1. antiperovskite Ca3PbO (Pm-3m, No. 221): DFT-LDA atomic volume 21.4 Å^3/atom; vs expt.: volume = 22.77 Å³/atom (diffraction)
2. Rh1 Ta1 (P4/mmm, No. 123): DFT (PBEsol) electronic density of states near the Fermi level (within about 0.4 eV) 0.763 states/eV per atom, highest phonon frequency at q = 0 for the cell used in the calculation 224.8 1/cm
3. Si (silicon) (Ia-3, No. 206): DFT (PBEsol) (remark: metallic, and in good metals electrons carry most of the heat; the lattice part leaves out scattering by electrons, so may be too high) lowest ω_opt(Γ) (< 0 if imaginary) 148.6 1/cm, directionally averaged lattice thermal conductivity κL at 300 K 13.13 W/(m·K), Tr(κL)/3 at 300 K with zero isotopic mass variance 13.32 W/(m·K); vs expt.: thermal conductivity = 20 W/(m K) (polycrystal, 300 K, measured total)
4. Mo2 Nb3 Ru1 (P4/mmm, No. 123): TPSS atomic volume 16.5 Å^3/atom
5. Ba2SrCu3O6 (C2/m): TM electronic density of states near the Fermi level (within about 0.4 eV) 0.218 states/eV per atom
6. Y2S3 (P-3m1): HSE06+D3(BJ) atomic volume 23.9 Å^3/atom; vs expt.: Y2S3 (P21/m): volume = 23.57 Å³/atom (293 K, diffraction)
7. Au2 Ga2 Zn1 (P-3m1, No. 164): HSE06 hybrid DFT atomic volume 18.0 Å^3/atom
8. SrSnS2 (R-3m): vdW-DF2 E_form -1.51 eV per atom
9. Au1 Mg2 Sr1 (Cmcm, No. 63): vdW-DF3-opt2 E_form -0.51 eV per atom
10. ordered Ga0.5Al0.5Sb (Pmm2, No. 25): PET-MAD-S 1.6 (machine-learned potential) isotropic shear modulus μ (Hill approximation) 27.06 GPa, isotropic Young's modulus in the Voigt–Reuss–Hill (VRH) scheme 68.76 GPa, Poisson's ratio (Voigt–Reuss–Hill average) 0.271, hardness (Vickers, empirical estimate) 4.086 GPa, polycrystalline longitudinal elastic wave velocity vl 4.219 km/s, polycrystalline shear wave velocity 2.366 km/s; vs expt.: Ga0.5Al0.5Sb (alloy, F-43m): Knoop hardness = 335 kgf/mm², or 3.29 GPa (polycrystal)
11. MgAlIn2 (I-4m2), -1.5% biaxial strain in the (001) plane: r2SCAN meta-GGA ε⊥ (normal to the (001) plane) 1.581 %
12. BiSbO4 (bismuth antimonate) (I41/a, No. 88): r2SCAN meta-GGA (remark: without LO-TO splitting) top zone-centre optical mode 715 1/cm; vs expt.: BiSbO4 (C2/c): highest zone-centre phonon = 783 cm⁻¹ (powder, Raman)
13. Pb2 Pd1 Pt2 (R-3m, No. 166): PET-OMat-S (machine-learned potential) lowest ω_opt(Γ) (< 0 if imaginary) 69.81 1/cm
14. Ca2 Li3 (P-3m1, No. 164): r2SCAN meta-GGA ρ × λ parallel to the c axis 14.63 10⁻¹⁶ Ω m²
15. Co1 Cu1 In2 (P4/mmm, No. 123): SevenNet-0 (machine-learned potential) (remark: not the ground state; without LO-TO splitting) top zone-centre optical mode 175 1/cm
16. WRu2Ga (P4/mmm): DFT-LDA calculated bandgap 0.00 eV
17. Pt1 Se1 Te1 (C2/m, No. 12): PET-OMat-S (machine-learned potential) (remark: without LO-TO splitting) top zone-centre optical mode 203 1/cm
18. SrPdH4 (Immm): evGW0@PBEsol calculated bandgap 2.92 eV
19. zinc-blende cupric oxide, uniaxial [110] strain of +2.4%: MACE-MPA-0 (machine-learned potential) atomic volume 11.6 Å^3/atom; vs expt.: unstrained CuO (C2/c): volume = 10.11 Å³/atom (diffraction)
20. tetrataenite (NiFe), uniaxial [100] strain of -3%: DFT (PBEsol) (remark: without LO-TO splitting) top zone-centre optical mode 302 1/cm
21. Ca1 Co1 Cu1 La1 (Amm2, No. 38), in the unit cell of CaLaIrCu: MACE-MPA-0 (machine-learned potential) (remark: without LO-TO splitting) top zone-centre optical mode 166 1/cm
22. Al1 Ni1 P1 (P-6m2, No. 187), in the unit cell of MgNiP: GAM (remark: without LO-TO splitting) top zone-centre optical mode 387 1/cm
23. Al1 Ga3 Sr1 Y1 (R3m, No. 160): SevenNet-l3i5 (machine-learned potential) E_form -0.46 eV per atom
24. Ag2 Cd1 Zr1 (I-4m2, No. 119): WC electronic density of states near the Fermi level (within about 0.2 eV) 0.422 states/eV per atom, average electron speed at the Fermi level 4.794 10⁵ m/s
25. ordered Cs0.5Rb0.5AlS2 (C2, No. 5): HSE06+BSE BSE refractive index at 589 nm 2.056
26. Be1 Cd1 Hg1 Te3 (P3m1, No. 156): DFT (PBEsol) second-order elastic constant C13 31.56 GPa, second-order elastic constant C33 88.54 GPa, second-order elastic constant C44 15.97 GPa, Poisson's ratio (Voigt–Reuss–Hill average) 0.331, polycrystalline longitudinal elastic wave velocity vl 3.243 km/s, polycrystalline shear wave velocity 1.629 km/s
27. Cd1 Mg2 N2 (C2/m, No. 12): DFT (PBEsol) E_form -0.35 eV per atom
28. Cs2OsO2F4 (C2/m): SevenNet-l3i5 (machine-learned potential) lowest ω_opt(Γ) (< 0 if imaginary) 46.25 1/cm
29. Hf1 Mg2 O4 (Fd-3m, No. 227), under 4 GPa: HLE17 calculated bandgap 5.88 eV
30. H1 I1 O1 Sr1 (P63mc, No. 186): DFT-LDA average high-frequency dielectric constant 3.554, static refractive index n(0) averaged over directions 1.885, Δn (ne − no) -0.012
31. Ag2 H5 Na3 (C2/m, No. 12), in the unit cell of K2Na3H5: HSE06 hybrid DFT calculated minimum direct band gap 2.430 eV
32. Sc1 Sr1 Te4 Y1 (P2/m, No. 10), +1.6% (001) biaxial strain: HSE06 hybrid DFT calculated minimum direct band gap 1.376 eV, strain energy per atom 3.820 meV atom⁻¹, average in-plane normal stress (+ tensile, − compressive) 1.044 GPa